Calculations on Ga2B3P5 (No. 44) (uniaxially strained by -1.2% along [001]) with PBEsol (remark: doubtful) yield a hole eff. mass (directional harmonic avg.) of 0.272 m_0.
Calculations on Hf2TiC2N (No. 164) with PBEsol yield a D(E) averaged from about 0.2 eV below to about 0.2 eV above EF of 0.179 states/eV per atom, a Drude plasma energy ħω_p averaged over directions of 5.170 eV, a Drude ħω_p (ab-plane component) of 5.682 eV, an unscreened plasma frequency along c of 3.950 eV, a ρ0λ averaged over transport directions of 14.92 10⁻¹⁶ Ω m² and a ρλ perpendicular to the c-axis of 12.38 10⁻¹⁶ Ω m².
Calculations on GaInAsBi (No. 160) with PW91 yield a min. optical phonon freq. at Γ (imag. as negative) of 33.77 cm⁻¹.
Calculations on NiAs-type MnSe (P63/mmc) (+2% biaxial strain in the (0001) plane) with LDA yield a min. optical phonon freq. at Γ (imag. as negative) of 98.44 cm⁻¹.
Calculations on hexagonal diamond Sn (P63/mmc) with LDA yield a V/N of 33.5 Å³/atom. Experimentally, Sn (I41/amd) has a volume of 27.06 Å³/atom (298 K, diffraction).
Calculations on ZrSiO4 (No. 166) with rigid-ion Morse (force field) yield a V/N of 9.7 Å³/atom. Experiment gives ZrSiO4 (I41/amd) a volume of 10.99 Å³/atom (diffraction).
Calculations on NiIrCu (No. 107) (external pressure of 3 GPa) with r2SCAN yield a V/N of 12.1 Å³/atom.
With PBEsol, we obtain for Sn2HfRuO6 (No. 123) (keeping the Sn2HfZrO6 lattice) a D(E) averaged from about 0.2 eV below to about 0.2 eV above EF of 0.395 states/eV per atom, a spin polarization near the Fermi level of -19.89 % and a largest atomic spin magnetic moment of 1.050 Bohr magnetons.
With PBEsol, we obtain for ordered Cd0.25Zn0.75S (No. 156) ((0001) biaxial strain, ε∥ = +2%, ε⊥ = 0) an average nearest-neighbour interatomic distance of 2.362 Å, a shortest Cd–neighbor distance in the first coordination shell of 2.487 Å and a largest Cd–ligand distance in the first coordination shell of 2.529 Å.
Calculations on ZrTe3 (P21/m) with LDA yield a D(E) averaged from about 0.2 eV below to about 0.2 eV above EF of 0.329 states/eV per atom.
With vdW-DF, we obtain for CaAl2Si2-type BaCd2As2 (No. 164) a min. optical phonon freq. at Γ (imag. as negative) of 55.72 cm⁻¹.
With GFN1-xTB (tight binding), we obtain for SiC3 (No. 160) (-0.75% (0001) biaxial strain) a computed Eg of 1.95 eV.